DFT results

| Formula | Symmetry | System | Theory | Remark | Result | expt. |
|---|---|---|---|---|---|---|
| TiVP4O14 | P1 | neutral O interstitial, 40-atom cell | PBE0 | doubtful | calculated width of the largest electronic gap close to E_F 3.659 eV | - |
| ZrSiC2 | P3m1, No. 156 | neutral missing C atom (v_{C}) (site 3 of 6), 36-atom simulation cell | RPBE | doubtful: the moment doesn't fit the electron count, so bands are partly filled on this k-mesh | calculated width of the largest electronic gap close to E_F 0.317 eV; calculated electronic gap between occupied and empty levels 0.000 eV | - |
| bridgmanite (magnesium metasilicate) | - | neutral missing O atom (v_{O}) (next to 2 Si), 40-atom simulation cell | PBEsol+D3 | - | calculated width of the largest electronic gap close to E_F 2.966 eV; calculated electronic gap between occupied and empty levels 2.966 eV | undoped MgSiO3 (enstatite, Pbca): band gap = 8.8 eV (300 K, normal-incidence specular reflectance) |
| elpasolite cesium sodium lanthanum chloride | - | - | DFT-LDA | - | calculated width of the largest electronic gap close to E_F 5.006 eV; calculated electronic gap between occupied and empty levels 5.006 eV | - |
| In2GaAlN4 | I-4, No. 82 | neutral Al on the In site (Al_{In}) (site 1 of 2), 32-atom simulation cell | mBJ | - | calculated width of the largest electronic gap close to E_F 2.102 eV; calculated electronic gap between occupied and empty levels 2.102 eV | - |
| ordered Mg0.5Zn0.5O | Cm, No. 8 | N replacing O (N_{O}) (site 5 of 6), N doping level: 5.56% | DFT-LDA | - | calculated width of the largest electronic gap close to E_F 1.332 eV; calculated electronic gap between occupied and empty levels 0.082 eV | Mg0.5Zn0.5O (alloy): band gap = 4.5 eV (film) |
| rubidium hexachloroplumbate(IV) (Rb2PbCl6) | Fm-3m, No. 225 | Ga replacing Pb (Ga_{Pb}), substituted fraction x = 1/4 | PBE0 | - | calculated width of the largest electronic gap close to E_F 2.567 eV; net spin magnetic moment per cell 1 μ_B | - |
| Ag2GaAlSe4 | I-4, No. 82 | neutral missing Al atom (v_{Al}), 32-atom simulation cell | PBE+D3(BJ) | - | calculated width of the largest electronic gap close to E_F 1.011 eV; calculated electronic gap between occupied and empty levels 0.000 eV | - |
| CdHgS2 | P3m1 | - | HSE06@PBE | - | calculated width of the largest electronic gap close to E_F 1.134 eV; calculated electronic gap between occupied and empty levels 1.134 eV | - |
| ilmenite NaBiO3 | R-3 | Cd substituting for Na, 1 in 6 | GGA-PBEsol | doubtful | calculated width of the largest electronic gap close to E_F 0.613 eV | undoped NaBiO3 (R-3): band gap = 2.6 eV |
| CuGaSiO4 | Cc, No. 9 | Mn replacing Cu (Mn_{Cu}), substituted fraction x = 1/6 | r2SCAN meta-GGA | doubtful: the moment doesn't fit the electron count, so bands are partly filled on this k-mesh | calculated width of the largest electronic gap close to E_F 0.715 eV; calculated electronic gap between occupied and empty levels 0.000 eV | - |
| ordered Si0.5Ge0.5 | I-4m2, No. 119 | Al replacing Si (Al_{Si}) (next to 2 Ge and 2 Si), substituted fraction x = 1/15 | r2SCAN meta-GGA | - | calculated width of the largest electronic gap close to E_F 0.650 eV; calculated electronic gap between occupied and empty levels 0.000 eV | Si0.5Ge0.5 (alloy, amorphous): optical gap = 1.43 eV (film, hydrogenated a-Si,Ge:H, about 50 at.% Ge, magnetron sputtered, Tauc plot) |
| Pb3ZrTi2O9 | Pmm2, No. 25 | Ag replacing Pb (Ag_{Pb}) (site 2 of 2), substituted fraction x = 1/6 | HSEsol | doubtful | calculated width of the largest electronic gap close to E_F 1.712 eV | - |
| ordered In0.5Ga0.5N | P-4m2, No. 115 | Ge replacing Ga (Ge_{Ga}), (001)-oriented, in-plane biaxial strain of -2%, 1 of 8 sites doped | mBJ | - | calculated width of the largest electronic gap close to E_F 1.133 eV; calculated electronic gap between occupied and empty levels 0.000 eV | In0.5Ga0.5N (alloy, wurtzite, P63mc): band gap = 1.75 eV (film, 295 K, optical absorption) |
| LaYNb2O8 | C2, No. 5 | Ti replacing Nb (Ti_{Nb}) (site 2 of 2), substituted fraction x = 1/4 | HSE06+D3(BJ)-ATM | - | calculated width of the largest electronic gap close to E_F 4.325 eV; calculated electronic gap between occupied and empty levels 0.324 eV | - |
| Ge5Si9 | R3m, No. 160 | Sb replacing Ge (Sb_{Ge}) (site 4 of 5), substituted fraction x = 1/15 | r2SCAN meta-GGA | - | calculated width of the largest electronic gap close to E_F 0.741 eV; calculated electronic gap between occupied and empty levels 0.000 eV | - |